Formula, Space group, System, Functional, Remark, Result, observed
TiMnF6, Fm-3m, uniaxial strain ε = -2% along [111], LAK, -, highest spin moment of any atom 4.612 μB, -
SnMnSr2O6, I4/m, "+2.4% (001) biaxial strain, out-of-plane dimension fixed", DFT-PBEsol, -, highest spin moment of any atom 2.538 μB; energy relative to the unstrained structure 15.52 meV atom⁻¹; average in-plane stress (tensile positive) 8.154 GPa, -
GdLi3As2, P-3m1, -, PBEsol+U, -, highest spin moment of any atom 6.894 μB, -
InV3O6, R3, -, HISS, -, highest spin moment of any atom 1.686 μB, -
ZnCoPb2O2Se2, P3m1, -, optB88-vdW+U, not the ground state, highest spin moment of any atom 2.549 μB, -
Cd2MnI5Cl, Cm, -, LDA+U, -, highest spin moment of any atom 4.549 μB, -
MoBaAsO6, P312, -, MGGAC, -, highest spin moment of any atom 0.826 μB, -
Cu2Ge3O8, C2/m, -, DFT-PBEsol, not the ground state; doubtful: two programs disagree under PBEsol, highest spin moment of any atom 0.626 μB, -
VSe, P63/mmc, under biaxial strain of -2.4% in the (0001) plane, DFT-HSE06, not the ground state, highest spin moment of any atom 2.720 μB; energy relative to the unstrained structure 10.96 meV atom⁻¹; average in-plane stress (tensile positive) -3.837 GPa, -
MoV2TaSe6, R3, P = 5 GPa, DFT-r2SCAN, doubtful, highest spin moment of any atom 2.197 μB, -
stannite-type InMn2CuSe4, I-42m, -, LDA+U+SOC, -, highest spin moment of any atom 4.503 μB; max. abs. orbital moment on a single atom 0.007 μB, -
defect chalcopyrite Ga2MnSe4, -, under biaxial strain of -1.2% in the (001) plane, v2-sregTM, -, highest spin moment of any atom 4.302 μB, "unstrained Ga2MnSe4 (I-4): ordered moment = 4.8 μB (for Mn, neutron powder diffraction at 4.2 and 3 K)"
AlCrS3, Cmc21, -, PBEsol+SOC, -, highest spin moment of any atom 2.881 μB; max. abs. orbital moment on a single atom 0.020 μB, -
SbRuF6, R-3, -, DFT-HSE06, doubtful: it relaxed to a cell whose proportions differ from the given one's by over 8%, highest spin moment of any atom 0.752 μB, -
beta-Co2As2O7, -, P = 5 GPa, optB88-vdW+U, -, highest spin moment of any atom 2.747 μB, -
VGdO4, P4/nbm, uniaxial strain ε = -3% along [110], PBEsol+U, -, highest spin moment of any atom 6.848 μB, -
CoBaSiO6, P312, -, LDA+U, not the ground state, highest spin moment of any atom 1.690 μB, -
O, P42/mnm, -, HSE06+D3(BJ), -, highest spin moment of any atom 0.644 μB, -
Ba2CrNbSO5, I4mm, -, DFT-PBEsol, not the ground state, highest spin moment of any atom 2.448 μB, -
CuGeF6, P-1, under biaxial strain of -0.5% in the (001) plane, sX-LDA, -, highest spin moment of any atom 0.915 μB, -
V2Hf2CN3, P4/mmm, -, DFT-PBEsol, doubtful, highest spin moment of any atom 0.536 μB, -
WV2S5Te, Cm, on the lattice of WMo2S5Te, HISS, -, highest spin moment of any atom 1.438 μB, -
RuPbTeO6, P312, "+2% (0001) biaxial strain, out-of-plane dimension fixed", LAK, -, highest spin moment of any atom 1.506 μB, -
NiNaO2, P21/c, +3% [100]/[010] shear strain, HSE12s, -, highest spin moment of any atom 0.989 μB; energy relative to the unstrained structure 1.790 meV atom⁻¹; tangential stress 2.025 GPa, "unstrained NiNaO2 (monoclinic Jahn-Teller distorted layered structure, C2/m): ordered moment = 1 μB (powder, for Ni, neutron diffraction)"